Formula; Symmetry; Case; Method; Remark; Result; experiment
Cr3Si-type Nb3Sb; -; +2% uniaxial strain along [001]; DFT-PBEsol; -; average volume per atom 18.1 A^3/atom; unstrained Nb3Sb (Pm-3n): volume 18.19 Å³/atom (diffraction)
Ti6CrOsRu4; Immm, No. 71; -; DFT-PBEsol; -; formation enthalpy -0.63 eV atom⁻¹; -
Mg5Zr4; I4/mmm, No. 139; -; r2SCAN+D3(BJ); -; DOS within ~0.2 eV of E_F 0.602 states/eV per atom; -
Ti2Ag2ZnF14; C2/m, No. 12; -; DFT-HSE06; -; calculated minimum direct band gap 1.353 eV; -
Sc4AuAg2Al; R-3m; on the lattice of Sc4AuAg2In; DFT-r2SCAN; -; "elastic stiffness coefficient c33 154.2 GPa; elastic stiffness coefficient c44 31.18 GPa; Hill-averaged Poisson ratio 0.317; polycrystalline P-wave velocity 4.457 km/s; polycrystalline shear wave velocity 2.307 km/s; Debye temperature from elastic wave velocities 281.5 K"; -
ScRh4In3; Pmmm, No. 47; -3% uniaxial strain along [010]; DFT-r2SCAN; -; "unit-cell parameter a 3.429 Å; b 4.293 Å; lattice constant c 8.888 Å; theoretical density 10.17 g/cm3; mean distance to the closest neighbouring atom 2.747 Å; minimum first-shell distance around Rh 2.747 Å"; -
YGe2; C2/m, No. 12; -; DFT-r2SCAN; -; formation enthalpy -0.58 eV atom⁻¹; -
Pb3V2O7; I4/mmm, No. 139; -; DFT-HSE06; -; calculated VBM–CBM gap 0.00 eV; -
YTiVIr2; I-4m2, No. 119; -; DFT-PBEsol; -; lowest zone-center optical phonon frequency (negative if imaginary) 113.2 cm^-1; -
AsAlNSb; P3m1, No. 156; -; DFT-PBEsol; -; average volume per atom 20.4 A^3/atom; -
LuZrSi2; Amm2; -; DFT-HSE06; without LO-TO splitting; top zone-centre optical mode 366 cm^-1; -
NiCu6; C2/m, No. 12; +0.75% uniaxial strain along [010]; GFN1-xTB (tight binding); -; "energy relative to the unstrained structure 0.152 meV/atom; σ (uniaxial, tension positive) 0.315 GPa"; -
MgAg2GeSe4; Fmm2, No. 42; -; DFT-HSE06; -; "energy at which optical absorption first reaches 10 per micrometre 2.707 eV; optical reflectivity at a wavelength of 589 nm 21.44 %; real refractive index (589 nm) 2.706; 589 nm extinction coefficient 0.213; real refractive index (193 nm) 2.405; 193 nm extinction coefficient 1.341"; -
UNiGa5; P4/mmm, No. 123; -; DFT-PBEsol; not the ground state; "unit-cell parameter a 4.180 Å; lattice constant c 6.674 Å; theoretical density 9.188 g/cm3; mean distance to the closest neighbouring atom 2.593 Å"; a = 4.237, c = 6.785 Å (HoGa5Co type)
V2Cr2Al5; Immm, No. 71; +1% biaxial strain in the (001) plane; rVV10; -; net magnetic moment μ 0.20 μB per atom; -
Ru2PdNiSiGe3; Pm; -; N12; doubtful: it includes the strain energy of another functional's geometry; total-energy difference E − E(ordered Cm) 1.665 meV/atom; -
MgIr2O6; Cmmm; -; DFT-PBEsol; -; average volume per atom 10.7 A^3/atom; -
Fe2WCSn; P4/mmm, No. 123; on the lattice of Fe2CrCSn; DFT-r2SCAN; -; "polycrystalline shear wave velocity 3.288 km/s; Debye temperature from elastic wave velocities 472.3 K"; -
TiAgCuAl; F-43m; on the lattice of ScAgCuAl; DFT-PBEsol; -; "elastic stiffness coefficient c44 63.54 GPa; Hill-averaged Poisson ratio 0.354"; -
ScPtAg2; P4/mmm, No. 123; -; DFT-HSE06; without LO-TO splitting; top zone-centre optical mode 197 cm^-1; -
NaLiRaSnS4; I-4, No. 82; on the lattice of NaLiRaSnSe4; M06-2X; -; "energy at which optical absorption first reaches 10 per micrometre 5.753 eV; optical reflectivity at a wavelength of 589 nm 9.815 %; real refractive index (589 nm) 1.912; 589 nm extinction coefficient 0.000; real refractive index (193 nm) 2.150; 193 nm extinction coefficient 0.927"; -
HfSiTe; P4/nmm; -; DFT-PBEsol; -; calculated VBM–CBM gap 0.00 eV; -
CsKIn2Pb2; P4mm, No. 99; -; DFT-r2SCAN; -; "unit-cell parameter a 4.994 Å; lattice constant c 9.270 Å; theoretical density 5.862 g/cm3; mean distance to the closest neighbouring atom 3.318 Å"; -
Pt2Ag; I4/mmm, No. 139; -; vdW-DF-cx; -; "DOS within ~0.2 eV of E_F 1.154 states/eV per atom; mean magnitude of the group velocity on the Fermi surface 3.361 10⁵ m/s"; -